Benchmark for Cs3VO(CO3)(O2)2 (Cm)

### Volume
| source | value | notes |
|---|---|---|
| experiment | 18.91 Å³/atom | 296 K, diffraction |
| DFT (r2SCAN) | 18.98 Å³/atom | calculated |
| DFT (PBE) | 20.08 Å³/atom | calculated |
| r2SCAN+rVV10 | 18.32 Å³/atom | calculated |